formula, symmetry, system, experiment, theory, remark, result
CdZnW2O8, P2, +3% biaxial strain in the (100) plane, -, mBJ, doubtful, electron band mass 3.02 m₀
SnF2, P41212, ε_biax = +2% in the (110) plane, -, PBEsol0, -, calculated smallest direct gap 5.513 eV
NbMoTe4, -, sheet, -, PBEsol, -, vacuum work function 5.0 eV
MoSiC2, P3m1, -, -, PET-MAD-S 1.6 (machine-learned potential), -, elastic stiffness c44 63.45 GPa; VRH Poisson's ratio 0.313; longitudinal wave velocity of the polycrystalline aggregate 7.938 km s⁻¹; aggregate shear-wave velocity VS 4.142 km s⁻¹; ΘD (elastic) 609.8 K
Be4ReGa, F-43m, uniaxial strain ε = +3% along [111], -, PBE, -, average DOS within approximately ±0.2 eV of the Fermi level 0.503 states/eV per atom
Ba2ZrPbO6, P4/mmm, -, -, HSE06@PBE, -, calculated bandgap energy 2.7 eV
Ba3Ti2SnO9, Pmm2, -, -, PBEsol, -, maximum first-shell bond length around tin 2.097 Å
WMoS3Se, P3m1, -0.8% biaxial strain in the (0001) plane, -, PBE+D3(BJ), -, unit-cell edge length a 3.157 Å; cell length c 12.29 Å; D_calc 7.124 g/cc; average distance from each atom to its closest neighbor 2.421 Å; shortest Se–neighbor distance in the first coordination shell 2.523 Å; maximum first-shell bond length around selenium 2.523 Å
ordered Sn0.5Ge0.5, R-3m, uniaxial strain ε = +2.25% along [11-20], -, PET-MAD-S 1.6 (machine-learned potential), -, volume 29 Å³/atom
NiCuAl, F-43m, -, -, PBE, -, lowest zone-center optical phonon frequency (negative if imaginary) 199.3 cm-1
MgTe, F-43m, -, MgTe (P63mc): volume 33.00 Å³/atom (diffraction), MACE-MPA-0 (machine-learned potential), -, volume 34 Å³/atom
KLiTe, P4/nmm, ε_biax = +3% in the (001) plane, -, rev-vdW-DF2, -, calculated bandgap energy 2.2 eV